First-principles data

Within HSE06 hybrid DFT, β-Ga2O3 (O position with three nearest neighbors, two of them Ga on octahedral sites) is found to have a nearest-neighbor O–Ga distance of 1.83 Å, a spring constant for stretching between oxygen and the closest gallium atom of 12.9 eV/Å², a 2nd to 3rd shortest O–Ga interatomic distance of 1.94 Å and a radial force constant kr between O and each of the 2nd to 3rd closest neighbouring Ga atoms of 5.8 eV/Å². Within r2SCAN meta-GGA, an O atom (bonded to 1 In, 1 Ga and 1 Zn; 2.91 Å from the defect) at an O vacancy holding one H (charge -1; as H on metal; the missing O was bonded to 2 In and 1 Ga; nearest metals Ga at 1.6 Å, In at 2.1 Å, In at 2.7 Å, Ga at 3.5 Å and Ga at 3.6 Å) in InGaZnO4 quenched into the amorphous state at 270 K ps⁻¹ (remark: such values missed their lab check; a learned potential made the glass; it may ionize in a larger cell; metals trap two of the electrons, and in HSE06 such forms are almost never as stable as charge +1) is found to have an electric quadrupole coupling constant C_Q of the O-17 nucleus of 4.96 MHz and an EFG asymmetry parameter η of 0.60. Within r2SCAN with half a core hole, an O atom (neighbours In at 2.11 Å (which has 6 O), In at 2.12 Å (5 O), In at 2.25 Å (5 O), In at 2.26 Å (6 O)) in amorphous In-Ga-O with In:Ga = 3:1 (non-defective cell, melt-quench realization 1, spectrum broadened by 1 eV, photon energies calibrated using the experimental ZnO peak) (remark: such values missed their lab check; a learned potential made the glass) is found to have a X-ray absorption onset E_onset at the O K edge (0.25 Mb criterion) of 531.45 eV, a normalized first moment of the O K-edge XAS spectrum over 528–548 eV of 538.48 eV, an E_peak (O K-edge XAS, peak 1 of 4) of 533.4 eV, an O K-edge absorption peak energy (2nd of 4 peaks) of 538.1 eV, a hν at O K-edge XAS peak 3 of 4 of 541.7 eV and an O K-edge XANES peak energy (peak 4 of 4) of 546.7 eV. the gas-phase electron-impact dissociative ionization PFCl + e⁻ → F⁺ + PCl + 2e⁻ was studied in CCSD(T)//ωB97X-D3(BJ) (remark: not checked against measurements), where its thermochemical onset at 0 K equals 22.11 eV. Within PBEsol + defect scattering theory, an aluminum monovacancy in LiAl3 in Pm-3m, no. 221 (remark: not checked against measurements) is found to have a dilute-limit defect resistivity per at.% of 5.99 μΩ cm per at.%. Within PBE0-D3(BJ)//ωB97X-D3(BJ), the gas-phase oxidative addition of Si2H6 to Pt(CH3)2 to form Pt(SiH3)2(CH3)2 (remark: the same calculation in ωB97M-V missed its lab check on transition metals' reaction enthalpies; a species has a lower, rearranged form) is found to have a ΔH of reaction at 298 K of -158.6 kJ/mol. Measurements on SrPd2As2 (I4/mmm) find a = 4.376, c = 10.167 Å (ThCr2Si2-type, collapsed tetragonal, powder XRD). SrPd2As2 in I4/mmm was studied in r2SCAN meta-GGA, where its unit-cell parameter a equals 4.391 Å and its lattice parameter c equals 10.313 Å. Within RPBE, LiAg2Ge in Fm-3m (remark: not checked against measurements) is found to have a λe-ph of 0.500, an electron–phonon transport coupling parameter of 0.485 and an ω_log of 8.42 meV. The manganese interstitial in TiC in Fm-3m, no. 225 was studied in optB86b-vdW on r2SCAN geometries, where its Mn site moment, m(Mn) equals 0.85 μB. free-standing pristine monolayer 1H-TaS2 was studied in rev-vdW-DF2, where its work function equals 6.12 eV. Within ωB97M-V//ωB97X-D3(BJ), the gas-phase electron-impact dissociative ionization e + MoO2FCl → MoO2Cl⁺ + F + 2e (remark: not checked against measurements) is found to have a thermochemical onset at 0 K of 14.91 eV. The copper interstitial next to nitrogen at the oxygen position in α-quartz SiO2 (charge -1, spin 1/2, about C1 symmetry, nucleus: Si with 4 O at 1.65 to 1.74 Å and 1 Cu at 2.31 Å, 2.31 Å from the atom with the most spin) was studied in r2SCAN on HSE06 geometries (remark: this charge is never the stable one), where its atomic spin population (Voronoi partitioning) equals 0.233 electrons. Within optB88-vdW//r2SCAN+rVV10, the reaction O-H* + MoOF4 → O-MoF4(OH)* on TiN(111) + 1 ML O (next-layer N sites) + 1/3 ML H (on O) (in-plane cell area 0.93 nm²) (remark: r2SCAN+rVV10 missed its lab check on barriers) is found to have an ETS relative to the separated reactants of -1.11 eV. Within RPBE//rev-vdW-DF2, the reaction CuO(cod)* → Cu(cod)* + O* on Cu(111) (cod: 1,5-cyclooctadiene) (remark: the saddle has no imaginary mode on a rigid slab; the top lies below the separated reactants or products) is found to have an activation barrier relative to the adsorbed reactant of 0.05 eV. the bond scission of adsorbed CH3C(O)CHCHCHCH that gives CH2C(O)CHCHCHCH* and H* on iridium (211) was studied in harmonic transition-state theory on RPBE//rev-vdW-DF2, where its log10 of the forward rate coefficient in s⁻¹ at 200 °C equals 6.1, its log10 of the forward rate coefficient in s⁻¹ at 300 °C equals 7.2, its log10 of the forward rate coefficient in s⁻¹ at 400 °C equals 8.0 and its log10(k_rev/s⁻¹) at 300 °C, per site at unit coverages equals 3.3. Within transition-state theory on optB88-vdW//r2SCAN+rVV10, the reaction HfCl4 → HfCl3* + Cl* at a full inhibitor layer of aniline (bound by aniline → C6H6N* + ½ H2; 2.0 per nm²), less one molecule per cell, on bare cobalt(0001) (1.47 nm² periodic slab, gas held at 10 Pa) (remark: not checked against measurements; an unconfirmed saddle; with estimated vibrations) is found to have an Arrhenius parameter Ea for the rate constant from the adsorbed state at 250 °C of 0.16 eV, a log10(k/s⁻¹) from the adsorbed state at 250 °C of 11.6, a common logarithm of the rate coefficient for the reverse process (per second) at 250 °C of 11.9 and a base-10 logarithm of the per-site forward rate in s⁻¹ at 250 °C, assuming no reverse reaction of 4.1.